Si₄GeSn₃ (space group Cm); GFN1-xTB (tight binding) (remark: without LO-TO splitting); maximum zone-center phonon frequency (no LO-TO splitting): 425 cm⁻¹
Na₂H₂PCl (space group Pm); optB88-vdW (remark: doubtful); density of states N(E) averaged over approximately E_F ± 0.2 eV: 0.082 states/eV per atom
WMoS4 (space group P-6m2), +1.5% biaxial strain in the (0001) plane; GW (G₀W₀@PBE); theoretical energy band gap: 1.16 eV; vs observed: unstrained WMoS4 (alloy, P63/mmc): band gap 1.4 eV (photoluminescence at ambient conditions)
Hf₇ZrN₈ (space group P-6m2); PBEsol; cell parameter a: 3.125 Å; unit cell dimension c: 21.55 Å; crystallographic density D_x: 13.23 g/cm³; mean distance to the closest neighbouring atom: 2.247 Å; shortest bond length from N to its first coordination sphere: 2.240 Å; maximum first-shell bond length around nitrogen: 2.273 Å
Y₂InGaS₆ (space group P-6m2); PBEsol; volume per atom: 23.2 Å3/atom
10H-ZnS, +4.5% uniaxial strain along [0001], other dimensions held; PET-MAD-S 1.6 (machine-learned potential); strain energy per atom: 16.06 meV atom⁻¹; uniaxial normal stress (compression negative): 5.746 GPa
MgBe₂P₂ (space group P-3m1), -0.8% uniaxial strain along [11-20]; LDA; cell parameter a: 3.598 Å; unit cell dimension c: 6.138 Å; crystallographic density D_x: 2.528 g/cm³; mean distance to the closest neighbouring atom: 2.266 Å; shortest bond length from Be to its first coordination sphere: 2.173 Å; maximum first-shell bond length around beryllium: 2.205 Å; vs observed: unstrained MgBe2P2 (P-3m1): a = 3.65, c = 6.222 Å (Guinier X-ray powder diffraction)
Mo₂SSe₃ (space group P3m1), -1% biaxial strain in the (0001) plane; LDA; volume per atom: 18.5 Å3/atom
In3Ga2AlP6 (space group Cm); PBE; CBM effective mass: 0.10 mₑ
PtLi₄ (space group Im-3m); revTPSS (remark: doubtful: it includes the strain energy of another functional's geometry); E_f: -0.10 eV atom⁻¹
Cd3ZnTe2Se2 (space group Pm), -1.5% biaxial strain in the (001) plane; HSE06; theoretical energy band gap: 1.36 eV
AlInN₂ (space group R-3m); PET-OMat-S (machine-learned potential); volume per atom: 10.7 Å3/atom
Te₂Se₇ (space group P1), at 1 GPa; HSE06@PBE; theoretical energy band gap: 0.56 eV
demicheleite-(Br) (BiSBr), -1.5% biaxial strain in the (100) plane; PBE+D3(BJ) (remark: doubtful); CBM effective mass: 0.37 mₑ
Pb₃HgSe₄ (space group R-3m); LAK; CBM effective mass: 0.24 mₑ
WNbCN (space group R3m); LDA (VWN); density of states N(E) averaged over approximately E_F ± 0.2 eV: 0.367 states/eV per atom; average Fermi velocity: 6.038 10⁵ m/s
TlGaSSe (space group R3m); PBE+D3(BJ); crystallographic density D_x: 6.285 g/cm³; mean distance to the closest neighbouring atom: 2.536 Å; cell parameter a: 3.842 Å; mean bond length between the Tl site and its 4 nearest neighbours: 2.671 Å
α-Sn, +1.6% uniaxial strain along [001]; GFN1-xTB (tight binding) (remark: without LO-TO splitting); maximum zone-center phonon frequency (no LO-TO splitting): 216 cm⁻¹; vs observed: Sn (diamond cubic (alpha-Sn), Fd-3m): highest zone-centre phonon 198 cm⁻¹ (film, 300 K, Raman spectroscopy)
rhombohedral BiFeO₃ (space group R3c), at 2 GPa; SCAN; largest local spin magnetic moment μ_spin: 3.958 μ_B; vs observed: BiFeO3 (rhombohedrally distorted perovskite, R3c) at ambient pressure: ordered moment 4.11 μB (single crystal, for Fe)
GaAlS₃ (space group Cm); PBEsol+D3 (remark: doubtful); hole effective mass (harmonic mean over directions): 1.042 mₑ
NaNO₃ (space group R32), +6.75% shear strain between [1-100] and [0001]; PET-MAD-S 1.6 (machine-learned potential); strain energy per atom: 1.064 meV atom⁻¹; stress in shear: 0.468 GPa
YRe2SiC (space group Cmcm); AM05; density of states N(E) averaged over approximately E_F ± 0.2 eV: 0.447 states/eV per atom
orthorhombic ZnGeN₂ (space group Pna2₁), -2.4% biaxial strain in the (001) plane; PBE; volume per atom: 11.3 Å3/atom; vs observed: unstrained ZnGeN2 (Pna21): volume 11.40 Å³/atom (diffraction)
PtNiGeSi (space group Pmc2₁); PBE; density of states N(E) averaged over approximately E_F ± 0.2 eV: 0.265 states/eV per atom